Calculated properties

| Compound | Symmetry | System | Theory | Result | measured |
|---|---|---|---|---|---|
| BiSbSe3 | - | sheet, +4% biaxial strain in its plane | PBE+D3(BJ) | lowest zone-center optical phonon frequency (negative if imaginary) 43.56 cm⁻¹ | - |
| ordered Ga0.5Al0.5N | P3m1 | - | DFT (PBEsol) | lowest zone-center optical phonon frequency (negative if imaginary) 181.3 cm⁻¹; direction-averaged optical dielectric constant 5.127; long-wavelength index of refraction (isotropic average) 2.264; optical anisotropy Δn (ne − no) 0.037 | Ga0.5Al0.5N (alloy, P63mc): electronic permittivity = 4.4 (film, in the basal plane, infrared ellipsometry) |
| MoNiP2 | P63/mmc | - | DFT (PBE) | lowest zone-center optical phonon frequency (negative if imaginary) 116.5 cm⁻¹ | - |
| hexagonal close-packed Pt | - | (0001)-plane biaxial strain: +3% | DFT (PBEsol) | lowest zone-center optical phonon frequency (negative if imaginary) 41.44 cm⁻¹ | - |
| InTe | - | sheet | PET-OMAD-S+D3(BJ) (machine-learned potential) | lowest zone-center optical phonon frequency (negative if imaginary) 28.35 cm⁻¹ | - |
| ordered Cd0.5Zn0.5S | R3m | - | PET-MAD-S 1.6+D3(BJ) (machine-learned potential) | lowest zone-center optical phonon frequency (negative if imaginary) 30.73 cm⁻¹ | - |
| InLu3O6 | Pm | - | SevenNet-0 (machine-learned potential) | lowest zone-center optical phonon frequency (negative if imaginary) 68.77 cm⁻¹ | - |
| ordered AlTe0.25Se0.5S0.25 | P3m1 | in the Ga4TeSe2S lattice | PBE+D3(BJ) | lowest zone-center optical phonon frequency (negative if imaginary) 28.56 cm⁻¹ | - |
| AgHF2 | R-3m | - | r2SCAN meta-GGA | lowest zone-center optical phonon frequency (negative if imaginary) 102.1 cm⁻¹; direction-averaged optical dielectric constant 2.299; long-wavelength index of refraction (isotropic average) 1.516 | - |
| ordered In0.5Ga0.5S0.5Se0.5 | P-6m2 | - | PET-MAD-S 1.6+D3(BJ) (machine-learned potential) | lowest zone-center optical phonon frequency (negative if imaginary) 22.02 cm⁻¹ | - |
| B20 CoSi | P213 | - | DFT (PBEsol) | lowest zone-center optical phonon frequency (negative if imaginary) 209.6 cm⁻¹ | - |
| CdNSbSi | P3m1 | uniaxial strain ∥ [1-100]: -0.75% | DFT (PBE) | lowest zone-center optical phonon frequency (negative if imaginary) 66.65 cm⁻¹ | - |
| AsNa3S4 | P-43m | - | SevenNet-l3i5 (machine-learned potential) | lowest zone-center optical phonon frequency (negative if imaginary) 41.58 cm⁻¹ | - |
| Cl4K2Pd | P4/mmm | (001) biaxial strain, ε∥ = +1.5%, ε⊥ = 0 | DFT (PBEsol) | lowest zone-center optical phonon frequency (negative if imaginary) 71.88 cm⁻¹ | - |
| SnSeTe | P63mc | - | rev-vdW-DF2 | lowest zone-center optical phonon frequency (negative if imaginary) -49.20 cm⁻¹ | - |
| CrMoN | P4/nmm | - | MACE-MPA-0 (machine-learned potential) | lowest zone-center optical phonon frequency (negative if imaginary) 98.12 cm⁻¹ | - |
| ordered Cd0.5Hg0.5Se | P-4m2 | - | WC | lowest zone-center optical phonon frequency (negative if imaginary) 25.72 cm⁻¹ | - |
| CaF2-type CoSi2 | - | (001)-plane biaxial strain: -1.6% | r2SCAN meta-GGA | lowest zone-center optical phonon frequency (negative if imaginary) 323.9 cm⁻¹ | - |
| Al2O3 | R3m | - | SevenNet-l3i5+D3(BJ) (machine-learned potential) | lowest zone-center optical phonon frequency (negative if imaginary) 220.4 cm⁻¹ | - |
| O3Sc2 | R-3c | in the Ga2O3 lattice | DFT (PBEsol) | lowest zone-center optical phonon frequency (negative if imaginary) 197.9 cm⁻¹; direction-averaged optical dielectric constant 4.889; long-wavelength index of refraction (isotropic average) 2.211; optical anisotropy Δn (ne − no) -0.090 | unstrained O3Sc2 (Ia-3): electronic permittivity = 4 (square of refractive index); unstrained O3Sc2 (cubic, Ia-3): refractive index = 1.9943 (at 589 nm) |
| 1T-HfS2 | - | (0001)-plane biaxial strain: +3% | PBE+D3(BJ) | lowest zone-center optical phonon frequency (negative if imaginary) 143.1 cm⁻¹; direction-averaged optical dielectric constant 8.340; long-wavelength index of refraction (isotropic average) 2.888 | unstrained HfS2 (P-3m1): electronic permittivity = 6.2 (in the basal plane, infrared reflectivity), refractive index = 2.49 |
| GeC2O6 | C222 | - | MACE-MPA-0 (machine-learned potential) | lowest zone-center optical phonon frequency (negative if imaginary) -340.7 cm⁻¹ | - |
| ordered Al0.5In0.5CuO2 | P2/m | - | DFT (PBE) | lowest zone-center optical phonon frequency (negative if imaginary) 58.15 cm⁻¹ | - |
| half-Heusler HfPtGe | F-43m | - | DFT (PBEsol) | lowest zone-center optical phonon frequency (negative if imaginary) 171.9 cm⁻¹; direction-averaged optical dielectric constant 16.95; long-wavelength index of refraction (isotropic average) 4.117; optical anisotropy Δn (ne − no) 0.000 | - |
| GaO7ScSi2 | C2 | - | MACE-MPA-0 (machine-learned potential) | lowest zone-center optical phonon frequency (negative if imaginary) 142.0 cm⁻¹ | - |
| AgAl2NiSn2 | P-6m2 | - | PET-OMat-S (machine-learned potential) | lowest zone-center optical phonon frequency (negative if imaginary) -122.1 cm⁻¹ | - |
| cubic Cl3CsHg | - | - | DFT (PBE) | lowest zone-center optical phonon frequency (negative if imaginary) 35.13 cm⁻¹ | - |
| Al2SeS | P-6m2 | -1.5% biaxial strain in the (0001) plane | PET-OMAD-S+D3(BJ) (machine-learned potential) | lowest zone-center optical phonon frequency (negative if imaginary) -32.23 cm⁻¹ | - |
| Pd4GeSi | P-6m2 | - | SevenNet-0 (machine-learned potential) | lowest zone-center optical phonon frequency (negative if imaginary) -55.95 cm⁻¹ | - |
| Al2AsP | P-4m2 | -1.5% uniaxial strain along [110], other dimensions held | DFT (PBE) | lowest zone-center optical phonon frequency (negative if imaginary) 117.7 cm⁻¹; direction-averaged optical dielectric constant 8.748 | - |
| ordered GaP0.8As0.2 | R3m | - | GFN1-xTB (tight binding) | lowest zone-center optical phonon frequency (negative if imaginary) 44.92 cm⁻¹ | - |
| Cr2HfCN2 | P3m1 | - | MACE-MPA-0 (machine-learned potential) | lowest zone-center optical phonon frequency (negative if imaginary) 54.71 cm⁻¹ | - |